r²SCAN run on pyrite-type lead dioxide finished: first-stage gravimetric O2 release capacity = 4.5 %
r²SCAN run on Ni-Pd-Be compound Ni2PdBe2 (space group P4/mmm, no. 123) finished: formation enthalpy = -0.37 eV atom⁻¹
r²SCAN+rVV10 run on Mn5N2H6Se5 (space group Imm2, no. 44) finished: largest site-resolved magnetic moment = 4.08 μ_B, magnetization = 0.00 T, ferromagnetic stabilization energy relative to the lowest competing magnetic order = -302.7 meV per magnetic atom
r²SCAN run on sodium gold fluoride NaAuF2 (space group R-3m, no. 166) finished: r2SCAN electronic dielectric constant = 3.85
r²SCAN run on GdTaOs2 (space group Fm-3m) finished: crystal density = 16.89 g/cc, atomisation energy per atom = 7.17 eV atom⁻¹, electronic density of states at the Fermi level N(EF) = 0.15 per eV per atom
r²SCAN run on MoK2O3S (space group C2/m, no. 12) finished: volume = 20.4 A^3/atom
r²SCAN+U run on gold vanadium fluoride Au2V2F15 (space group P-1, no. 2) finished: volume = 15.7 A^3/atom
r²SCAN run on thallium gadolinium copper fluoride TlGdCu2F8 (space group I422, no. 97) finished: crystal density = 6.04 g/cc, atomisation energy per atom = 4.43 eV atom⁻¹
r²SCAN+U+rVV10 run on quadruple perovskite MnBi2Cs4Cl12 finished: calculated VBM–CBM gap = 3.35 eV
PBE run on calcium carbonate (space group Ama2, no. 40) finished: volume = 12.8 A^3/atom [expt.: volume 12.51 Å³/atom (293 K, diffraction)]
PBE run on strontium rhodium phosphide SrRh2P2 (space group I4/mmm, no. 139) finished: net spin moment = 0.00 μB per atom
r²SCAN+rVV10 run on thallium tungsten fluoride TlWF7 (space group R3, no. 146) finished: crystal density = 6.71 g/cc, ΔE vs. competing phases = -69 meV per atom, atomisation energy per atom = 4.63 eV atom⁻¹